Computed values

[DFT-PBEsol] chalcopyrite MgGeP₂, under uniaxial strain of +1.6% in the [001] direction: mean atomic volume = 22 Å³ per atom
[MACE-MPA-0 (machine-learned potential)] Ba₂LaNbO₆ (R3̄), under biaxial strain of +0.8% in the (0001) plane: mean atomic volume = 17 Å³ per atom [experiment: unstrained Ba2LaNbO6 (C2/m): volume 15.61 Å³/atom (300 K, diffraction)]
[r²SCAN+rVV10] Y₂AgGe (Amm2): mean atomic volume = 24 Å³ per atom
[BEEF-vdW] ordered ZrS₁.₅Te₀.₅ (P3m1): mean atomic volume = 27 Å³ per atom
[r²SCAN+rVV10] TaS2 (R-3m): mean atomic volume = 20 Å³ per atom [experiment: TaS2 (Fmm2): volume 35.06 Å³/atom (diffraction)]
[r²SCAN+D3(BJ)] TeAsI (P21/m): mean atomic volume = 33 Å³ per atom
[vdW-DF2] SrCdO2 (R-3m): mean atomic volume = 16 Å³ per atom
[DFT-PBEsol] Mg₄AsPN₆ (Cm): mean atomic volume = 11 Å³ per atom
[DFT-r2SCAN] La₃Fe₂Au₂ (C2/m) (remark: doubtful: a missing or small moment may come from starting with too little spin, or none): mean atomic volume = 24 Å³ per atom
[r²SCAN+D3(BJ)] BaCa₂SrNb₂O₉ (P3̄m1): mean atomic volume = 16 Å³ per atom
[DFT-PBEsol] Cr₂Zn (I4/mmm) (remark: not the ground state; doubtful): mean atomic volume = 12 Å³ per atom
[r²SCAN+rVV10] SnSTe (C2/m), under biaxial strain of +1.6% in the (100) plane: mean atomic volume = 29 Å³ per atom
[DFT-PBEsol] CdWN₂ (P6₃mc): mean atomic volume = 12 Å³ per atom
[r²SCAN+rVV10] Ag₃CuCl₄ (I4̄2m), under biaxial strain of +1.2% in the (100) plane: mean atomic volume = 24 Å³ per atom
[DFT-r2SCAN] chalcopyrite CuAlTe₂: mean atomic volume = 27 Å³ per atom
[DFT-r2SCAN] anti-CdI2-type W₂C: mean atomic volume = 12 Å³ per atom
[PET-MAD-S 1.6 (machine-learned potential)] Sr₂Au (Pnnm), under biaxial strain of -1.2% in the (010) plane: mean atomic volume = 41 Å³ per atom
[DFT-r2SCAN] La2Sn2Te (R-3m): mean atomic volume = 32 Å³ per atom
[r²SCAN+D3(BJ)-ATM] Ta₅V₂ (R3̄m): mean atomic volume = 17 Å³ per atom
[DFT-PBEsol] Zn4Al (C2/m): mean atomic volume = 15 Å³ per atom
[mBEEF] Rh6SnSb (Fm-3m): mean atomic volume = 15 Å³ per atom
[DFT-r2SCAN] CdB (R3̄m): mean atomic volume = 14 Å³ per atom
[PET-OMAD-S (machine-learned potential)] HgIn₂Te₄ (P4̄2m): mean atomic volume = 35 Å³ per atom [experiment: HgIn2Te4 (I-4): volume 33.81 Å³/atom (diffraction)]
[MACE-MPA-0+D3(BJ) (machine-learned potential)] Ga₄S₄TeSe (Imm2): mean atomic volume = 25 Å³ per atom
[Stillinger-Weber (force field)] Cd4S3Te (P3m1): mean atomic volume = 27 Å³ per atom
[DFT-PBEsol] TiCrSn2O8 (Immm): mean atomic volume = 11 Å³ per atom
[optB88-vdW] CuO (P4₂/mmc), under biaxial strain of +4.5% in the (100) plane: mean atomic volume = 12 Å³ per atom [experiment: unstrained CuO (C2/c): volume 10.13 Å³/atom (diffraction)]
[r²SCAN+D3(BJ)-ATM+SOC] Cu₂SbPS₈ (C2): mean atomic volume = 25 Å³ per atom
[SevenNet-l3i5 (machine-learned potential)] TlInZnSiTe₄ (I222): mean atomic volume = 32 Å³ per atom
[HSEsol] Ti₂In (Cmcm), under biaxial strain of -1.5% in the (001) plane: mean atomic volume = 17 Å³ per atom
[rev-vdW-DF2] TiWB₂ (Amm2): mean atomic volume = 10 Å³ per atom
[DFT-PBEsol] PbCdSnS₃ (P3m1): mean atomic volume = 23 Å³ per atom